[revPBE] In2PAs (F-43m) (remark: doubtful: the gap is so narrow that the bands may be inverted): conduction-band effective mass = 0.02 m₀
[vdW-DF-C09] La₂MoO₆ (P-31m): average volume per atom = 14.5 Å3/atom [expt.: La2MoO6 (I-42m): volume 14.85 Å³/atom (diffraction)]
[PBE+D3(BJ)] 2H-ZnSe, ε_biax = +0.75% in the (0001) plane: calculated Eg^dir = 1.349 eV [expt.: unstrained ZnSe (wurtzite, P63mc): band gap 2.8 eV (300 K, direct)]
[PBE+D3(BJ)] AlB3N4 (Pmm2), at 1 GPa: average volume per atom = 10.0 Å3/atom
[optB88-vdW] ordered In₀.₇₅Al₀.₂₅Sb (Pmm2), ε_biax = -0.75% in the (100) plane (remark: doubtful: the gap is so narrow that the bands may be crossed or inverted): calculated electronic band gap = 0.09 eV
[DFT (PBE)] K₃TaNb₂O₉ (Cm), +3% (001) biaxial strain, out-of-plane dimension fixed: conduction-band effective mass = 0.60 m₀
[DFT (PBEsol)] FePt₂Ni (P2/m): formation enthalpy = -0.10 eV atom⁻¹
[PET-OMat-S (machine-learned potential)] Ga₃Al₂As₄Bi (R3m): elastic stiffness constant C44 = 25.26 GPa, isotropic Poisson ratio (VRH) = 0.269, isotropic aggregate VP = 4.344 km/s, vt (polycrystal) = 2.442 km/s, elastic-constant Debye temperature TD = 274.9 K
[r2SCAN meta-GGA] WAs (I4₁md), keeping the TaAs lattice: mean nearest-neighbour distance = 2.617 Å, average distance from the W site to its 6 nearest neighbors = 2.618 Å
[HSE06 hybrid DFT] La4Zr3O12 (R-3): calculated Eg^dir = 5.477 eV
[MACE-MPA-0 (machine-learned potential)] MoHfP2 (P-3m1): formation enthalpy = -0.83 eV atom⁻¹
[DFT (PBE)] SrCa₆Pb (P4/mmm) (remark: doubtful: the k-mesh, or the interpolation on it, may be too coarse): electronic DOS in a window of about ±0.2 eV centered on the Fermi energy = 0.860 states/eV per atom
[TPSS] ordered AlSb₀.₅P₀.₅ (R-3m) (remark: doubtful: it includes the strain energy of another functional's geometry): formation enthalpy = -0.15 eV atom⁻¹
[DFT (PBE)] Ba₂ZrPbO₆ (Fm-3m), ε_biax = -0.75% in the (111) plane: calculated electronic band gap = 2.37 eV
[DFT (PBEsol)] cubic HfO₂ (Fm-3m): average volume per atom = 10.6 Å3/atom [expt.: volume 11.15 Å³/atom (diffraction)]
[revPBE+D3(BJ)] InGaP2 (P-4m2): calculated electronic band gap = 0.90 eV [expt.: InGaP2 (phase not stated): band gap 1.83 eV (p-type)]
[DFT (PBE)] NbAs (P6₃/mmc): electronic DOS in a window of about ±0.2 eV centered on the Fermi energy = 0.537 states/eV per atom, Fermi velocity averaged over the Fermi surface = 2.490 10⁵ m/s, Drude plasma energy ħω_p averaged over directions = 2.422 eV, ωp (basal plane) = 2.471 eV, Drude plasma energy ħω_p along the c axis = 2.321 eV, orientationally averaged ρλ figure of merit = 24.88 10⁻¹⁶ Ω m²
[r2SCAN+D3(BJ)] SrCa2F6 (I4/mmm): elastic stiffness constant C33 = 161.7 GPa, elastic stiffness constant C44 = 33.82 GPa, isotropic Poisson ratio (VRH) = 0.295, isotropic aggregate VP = 6.182 km/s, vt (polycrystal) = 3.332 km/s, elastic-constant Debye temperature TD = 457.6 K
[PBE+D3(BJ)] SnW2MoS8 (P3m1), -1% uniaxial strain along [11-20]: average volume per atom = 18.3 Å3/atom
[SevenNet-0 (machine-learned potential)] HgBe₃S₄ (Cm) (remark: without LO-TO splitting): highest phonon wavenumber at q = 0 (without LO–TO splitting) = 534 cm^-1
[SevenNet-l3i5 (machine-learned potential)] PtAgCuAl (Pmmm): formation enthalpy = -0.40 eV atom⁻¹
[DFT (PBE)] epsilon-FeSi-type NiSi, uniaxially strained by +1% along [001]: mass density = 6.239 g cm⁻³, mean nearest-neighbour distance = 2.366 Å, smallest first-neighbour distance of silicon = 2.366 Å, largest Si–ligand distance in the first coordination shell = 2.463 Å, average transverse strain = -0.410 % [expt.: unstrained NiSi (B31 (MnP type), Pnma): density 5.86 g/cm³]
[MACE-MPA-0 (machine-learned potential)] NaFe2O3 (P-3m1), +1.5% uniaxial strain along [1-100] (remark: not the ground state): average volume per atom = 11.2 Å3/atom [expt.: unstrained NaFe2O3 (P-3m1): volume 10.42 Å³/atom (diffraction)]
[DFT (PBEsol)] Al₄PAs₂Sb (Cm): isotropic aggregate VP = 5.761 km/s, vt (polycrystal) = 3.226 km/s, elastic-constant Debye temperature TD = 371.9 K
[PET-OMat-S+D3(BJ) (machine-learned potential)] InBN₂ (P-4m2) (remark: without LO-TO splitting): highest phonon wavenumber at q = 0 (without LO–TO splitting) = 884 cm^-1
[DFT (PBEsol)] Cu₂AsBr (P3m1), uniaxially strained by -1.5% along [11-20]: average transverse strain = 0.606 %
[optB88-vdW] NbZrCrN₃ (I4mm) (remark: doubtful: it includes the strain energy of another functional's geometry): formation enthalpy = -1.24 eV atom⁻¹
[DFT (PBE)] CsCl-type LiAu (Pm-3m), +1.5% shear strain between [001] and [110]: electronic DOS in a window of about ±0.2 eV centered on the Fermi energy = 0.246 states/eV per atom
[PBE+D3(BJ)] ordered HfS₀.₆Se₁.₄ (Cm): mass density = 7.244 g cm⁻³, mean nearest-neighbour distance = 2.596 Å, unit cell dimension a = 22.51 Å, lattice constant b = 3.685 Å, c lattice constant = 8.803 Å, β angle of the conventional unit cell = 104.6 deg
[PBE+U] Gd2NBr3 (P-1): maximum local spin moment = 6.860 μ_B
[PBE0] rutile TiO2 (P42/mnm): calculated electronic band gap = 4.02 eV [expt.: band gap 3.0 eV (rutile)]
[DFT (PBE)] ScInSiGeO₇ (C2), C2 configuration, 100% heteroatomic pairs (remark: doubtful): harmonic mean of the directional hole effective masses = 2.184 m₀